First-principles data

According to GGA-PBE, GaBAs2 (R3m) has a volume per atom of 18.8 Å^3/atom.
At the GGA-PBEsol level, orthorhombic tridymite (SiO2) (C2221) shows a volume per atom of 15.2 Å^3/atom. When it is measured, the volume is 15.08 Å³/atom (diffraction).